Calculated properties

| crystal | space group | system | method | remark | average volume per atom [Å³/atom] | measured |
|---|---|---|---|---|---|---|
| BaMg2AgGa | I4mm | - | AM05 | doubtful: it relaxed to a cell whose proportions differ from the given one's by over 8% | 26 | - |
| Y₂S₂Te | P-3m1, no. 164 | - | r2SCAN meta-GGA | - | 27 | - |
| SnSiO₄ | P2/c, no. 13 | - | GGA-PBEsol | - | 10 | - |
| Tl2PtBr5F | I4mm | - | GGA-PBEsol | - | 28 | - |
| alpha-titanium | - | - | PET-OMAD-S (machine-learned potential) | - | 17 | volume = 17.66 Å³/atom (diffraction) |
| MgPb₂SnS₄ | P2/m, no. 10 | +1.2% uniaxial strain along [100] | SCAN | - | 24 | - |
| ZnAlBO4 | I-4 | at 4 GPa | DFT-LDA | - | 10 | - |
| Ti₃MoWAl | I4/mmm, no. 139 | - | PET-OMat-S (machine-learned potential) | - | 16 | - |
| Co₃Al₂Ge₂ | Immm, no. 71 | - | HSE03 | - | 13 | - |
| Nd2Ni2GeSi | P-6m2 | - | GGA-PBEsol | - | 19 | - |
| MgZrTa | Cmme | - | EAM (force field) | - | 21 | - |
| Zn₄S₃Te | Amm2, no. 38 | - | PET-MAD-S 1.6 (machine-learned potential) | - | 22 | - |
| BaCaNi2Ru2Ge4 | C222 | - | MACE-MPA-0 (machine-learned potential) | - | 19 | - |
| MgCd₂S₂Se | Imm2, no. 44 | - | MS-PBEl | - | 26 | - |
| Mg₃Zn₃S₂Te₃Se | Cm, no. 8 | +1% uniaxial strain along [010] | r2SCAN meta-GGA | - | 26 | - |
| Cd₃HgTe₄ | R3m, no. 160 | at 0.5 GPa | r2SCAN meta-GGA | - | 35 | - |
| lithium antimony hexafluoride | Fm-3m, no. 225 | - | r2SCAN+D3(BJ)-ATM | - | 15 | - |
| ZnLaPt₂Al₂ | P-3m1, no. 164 | - | DFT-LDA | - | 18 | - |
| Hf₆CNO | P312, no. 149 | - | PET-OMAD-S (machine-learned potential) | - | 15 | - |
| CdMgZnSSe₂ | Cc, no. 9 | +1.5% uniaxial strain along [010] | MACE-MPA-0 (machine-learned potential) | - | 26 | - |
| MgZn₂O₃ | Cmc2₁, no. 36 | - | SevenNet-l3i5 (machine-learned potential) | - | 12 | - |
| In₃Al₂GaSb₆ | P31m, no. 157 | - | HSE06 hybrid DFT | - | 32 | - |
| Rb₃ClI₂ | P-3m1, no. 164 | - | r2SCAN meta-GGA | - | 45 | - |
| TiNi₂Cu | P4/mmm, no. 123 | - | EAM (force field) | doubtful: it relaxed to a cell whose proportions differ from the given one's by over 8% | 13 | - |
| Cd₅STe₄ | I-4, no. 82 | - | AM05 | - | 32 | - |
| TaFeCoPb | F-43m | - | r2SCAN meta-GGA | - | 15 | - |
| BaNi₂As₂ | C2/m, no. 12 | - | MACE-MPA-0 (machine-learned potential) | - | 20 | - |
| NaIrS₂ | R-3m, no. 166 | - | GGA-PBEsol | - | 18 | - |
| Cu₅Ga | Cmmm, no. 65 | -1% biaxial strain in the (001) plane | r2SCAN+D3(BJ)-ATM | - | 12 | - |
| elemental selenium | C222₁, no. 20 | - | HSE06+D3 | - | 31 | Se (P21/c): volume = 29.25 Å³/atom (150 K, diffraction) |
| SiGeS₂Se₂ | Imma, no. 74 | - | rVV10 | - | 26 | - |
| CoAl₇ | P2/m, no. 10 | - | MACE-MPA-0 (machine-learned potential) | - | 15 | - |